Task: estimate the LDA result for rhombohedral diantimony tritelluride (+1.2% shear strain between [11-20] and [0001]).
Answer: E(ε) − E(0) 0.593 meV atom⁻¹ and shear component of the stress tensor 0.500 GPa

Q: What does GGA-PBEsol give for Fr₂RbBiH₂F₄ (I4/mmm)?
A: The volume per atom is 23 Å^3/atom.

Task: estimate the vdW-DF3-opt1 result for ordered PtSSe₀.₅Te₀.₅ (P1).
Answer: volume per atom 20 Å^3/atom

In the lab, unstrained W (Pm-3n) shows a volume of 16.42 Å³/atom (diffraction).
Task: estimate the r²SCAN result for beta-wolfram (+0.75% biaxial strain in the (001) plane).
Answer: volume per atom 16 Å^3/atom

Task: estimate the GGA-PBEsol result for Sc₃TiIn₄ (I4/mmm) (on the lattice of LuSc3In4).
Answer: DOS near EF (about ±0.2 eV) 0.796 states/eV per atom and spin polarisation of the electronic states near the Fermi level 11.94 %

Q: What does GGA-PBEsol give for LaTaN₂Se (P4mm)?
A: The directional harmonic mean hole mass ⟨1/mh*⟩⁻¹ is 0.362 m0, the polycrystalline shear modulus in the Voigt-Reuss-Hill approximation is 44.87 GPa, the E_Hill is 118.9 GPa, the C11 is 214.1 GPa and the C12 is 101.7 GPa.

Task: estimate the HSE result for TiHg₂Cu₃ (P3̄m1).
Answer: minimum optical phonon frequency ω_min at the Γ point (imaginary modes negative) 61.67 1/cm

Task: estimate the r²SCAN+rVV10 result for BaCoIrCu (Cm).
Answer: magnetic moment 0.5 Bohr magnetons per atom